{"compound": "InNbO4", "space_group": "P2/c", "system": "at 4 GPa", "method": "PBEsol", "remark": "without LO-TO splitting", "top zone-centre optical mode [cm⁻¹]": 808, "measured": "InNbO4 (P2/c) at ambient pressure: highest zone-centre phonon = 817 cm⁻¹ (powder, Raman spectroscopy)"}
{"compound": "tetragonal LuAgF4", "space_group": "P4/mmm", "method": "PBEsol", "K0 [GPa]": 92}
{"compound": "monoclinic In5P3AsSb", "space_group": "Cm", "system": "+0.75% biaxial strain parallel to (001)", "method": "PBEsol", "lowest q = 0 optical phonon frequency ν_opt (minus sign if imaginary) [cm⁻¹]": 40.71}
{"compound": "tetragonal Ba3CdN2O", "space_group": "P4/mmm", "system": "cell parameters taken from Ba3CoN2O", "method": "OFR2", "theoretical lowest direct bandgap [eV]": 0.240}
{"compound": "cubic Mg2HfO4", "space_group": "Fd-3m", "system": "external pressure of 16 GPa", "method": "PBEsol", "remark": "without LO-TO splitting", "top zone-centre optical mode [cm⁻¹]": 849}
{"compound": "tetragonal KZn2AlO4", "space_group": "I-42m", "method": "EV93", "theoretical lowest direct bandgap [eV]": 2.643}
{"compound": "tetragonal HgSc2Se4", "space_group": "P-42m", "method": "revTPSS", "volume per atom [Å³/atom]": 29}
{"compound": "orthorhombic Li2AcBSe2S2", "space_group": "Fmm2", "method": "PBEsol", "static dielectric constant ε0": 12}
{"compound": "tetragonal CdAs2", "space_group": "I4122", "system": "-4.5% biaxial strain parallel to (110)", "method": "PBEsol", "elastic strain energy [meV/atom]": 37.53, "average in-plane stress (σxx + σyy)/2 (tensile > 0) [GPa]": -5.663}
{"compound": "cubic RuIrGa2", "space_group": "Fm-3m", "method": "LDA", "volume per atom [Å³/atom]": 13}
{"compound": "monoclinic CaLaAl2Si2", "space_group": "C2/m", "method": "HSE06", "theoretical bandgap energy [eV]": 0.0}
{"compound": "monoclinic Cd2Zn2SeTe3", "space_group": "Cm", "method": "PBEsol", "conduction-band effective mass [m_e]": 0.06}
{"compound": "monoclinic CuAuC8N6", "space_group": "Cm", "method": "mBEEF", "remark": "doubtful: it includes the strain energy of another functional's geometry", "CuC4N3–AuC4N3 mixing energy (Ima2 endmembers as reference) [meV/atom]": 34.49}
{"compound": "hexagonal TaSnSe2", "space_group": "P-6m2", "method": "PBEsol", "K0 [GPa]": 71}
{"compound": "cubic Sr3GeO", "space_group": "Pm-3m", "system": "cell parameters taken from Ca3GeO", "method": "rev-vdW-DF2", "remark": "without LO-TO splitting", "top zone-centre optical mode [cm⁻¹]": 421}
{"compound": "Zn6SeTe5", "space_group": "P3m1", "method": "Stillinger-Weber (force field)", "remark": "without LO-TO splitting", "top zone-centre optical mode [cm⁻¹]": 304}
{"compound": "tetragonal Rh2CuAl", "space_group": "P4/mmm", "method": "optB88-vdW", "remark": "doubtful: it includes the strain energy of another functional's geometry", "enthalpy of formation [eV atom⁻¹]": -0.5}
{"compound": "tetragonal WTaMoRu", "space_group": "P4mm", "method": "SevenNet-l3i5 (machine-learned potential)", "lowest q = 0 optical phonon frequency ν_opt (minus sign if imaginary) [cm⁻¹]": 89.10}
{"compound": "trigonal MgHgZn2Te4", "space_group": "P3m1", "system": "-3% biaxial strain parallel to (0001)", "method": "HSE06", "remark": "without LO-TO splitting", "top zone-centre optical mode [cm⁻¹]": 287}
{"compound": "tetragonal MgZnTe2", "space_group": "P-4m2", "system": "+2.4% [001] uniaxial strain", "method": "DD-r2SCANH", "theoretical lowest direct bandgap [eV]": 2.813}
{"compound": "tetragonal MnBeZn2O4", "space_group": "I-42m", "system": "-1.6% [110] uniaxial strain", "method": "HSE06", "theoretical bandgap energy [eV]": 2.2}
{"compound": "monoclinic HgAl2Se2", "space_group": "C2/m", "method": "PBEsol", "ω_max(Γ) of the simulation cell [cm⁻¹]": 455.4}
{"compound": "tetragonal Pt4Ta3Nb", "space_group": "I4/mmm", "system": "cell parameters taken from Pt4NbV3", "method": "r2SCAN+D3(BJ)", "theoretical bandgap energy [eV]": 0.0}
{"compound": "tetragonal ZrSn3O8", "space_group": "I-42m", "method": "r2SCAN", "ω_max(Γ) of the simulation cell [cm⁻¹]": 737.0}